Computed values

HSE06+D3 run on CdI2-type MgBr2 (P-3m1) finished: calculated direct gap E_g^dir = 5.63 eV, calculated band gap including spin-orbit coupling = 5.50 eV, volumetric mass density = 3.99 g/cm^3, E_compound − E_competing phases = -920 meV per atom; vs experiment: band gap 8.2 eV, density 3720 kg/m³ (298 K)
r2SCANh run on Ga2Al4O9 (C2/m, no. 12) finished: calculated direct gap E_g^dir = 5.52 eV, volumetric mass density = 4.51 g/cm^3, E_compound − E_competing phases = 12 meV per atom
r2SCANh run on zinc-blende CdS (F-43m) finished: calculated direct gap E_g^dir = 2.13 eV, calculated band gap including spin-orbit coupling = 2.11 eV, volumetric mass density = 4.74 g/cm^3, E_compound − E_competing phases = -431 meV per atom; vs experiment: band gap 2.42 eV (sphalerite, 298 K), band gap 2.4 eV (sphalerite), density 4.82 g/cm³ (cubic)
r2SCAN+U run on Fe2Sc4O9 (P-3c1, no. 165) finished: calculated direct gap E_g^dir = 2.90 eV
HSE06 run on Ag2ZrTe3 (C2/m, no. 12) finished: calculated direct gap E_g^dir = 1.17 eV, volumetric mass density = 6.68 g/cm^3, E_compound − E_competing phases = -7 meV per atom
HSE06 run on CaTa4O11 (P6322) finished: calculated direct gap E_g^dir = 5.25 eV; vs experiment: band gap 4.5 eV (optical transmission)
HSE06 run on CuGeAsSe (Pca21) finished: calculated direct gap E_g^dir = 0.75 eV, volumetric mass density = 5.48 g/cm^3, E_compound − E_competing phases = -11 meV per atom
PBEsol run on ε-FeSi (P213) finished: calculated direct gap E_g^dir = 0.15 eV; vs experiment: smallest direct gap 0.07 eV (cubic FeSi (B20), single crystal, 7 K, spectroscopic ellipsometry)
PBE0 run on perovskite samarium scandium oxide (remark: 4f levels left out) finished: calculated direct gap E_g^dir = 7.02 eV, calculated band gap including spin-orbit coupling = 7.00 eV; vs experiment: SmScO3 (Pnma): band gap 5.55 eV (film, ellipsometry), optical gap 5.55 eV (from extrapolating the direct absorption edge, at an unstated temperature, by spectroscopic ellipsometry, on a film)
HSE06 run on SrTiN2 (P4/nmm, no. 129) finished: calculated direct gap E_g^dir = 1.94 eV, calculated band gap including spin-orbit coupling = 1.92 eV; vs experiment: band gap 1.63 eV (polycrystal, optical absorption edge)
HSE06 run on LiGeNbO5 (Pnma) finished: calculated direct gap E_g^dir = 5.42 eV, calculated band gap including spin-orbit coupling = 5.24 eV
HSE06 run on Sc2Sn2O7 (C2/m) finished: calculated direct gap E_g^dir = 4.70 eV
r2SCANh run on Mg2VO3 (P-3m1) finished: calculated direct gap E_g^dir = 3.34 eV, volumetric mass density = 4.33 g/cm^3, E_compound − E_competing phases = -11 meV per atom
r2SCAN run on AgZn2GaS4 (I-42m, no. 121) finished: calculated direct gap E_g^dir = 2.02 eV
HSE06 run on Y6UO12 (R-3) finished: calculated direct gap E_g^dir = 4.00 eV, volumetric mass density = 6.02 g/cm^3, E_compound − E_competing phases = -36 meV per atom
HSE06 run on rhombohedral Sb2Te3 (R-3m) finished: calculated direct gap E_g^dir = 0.26 eV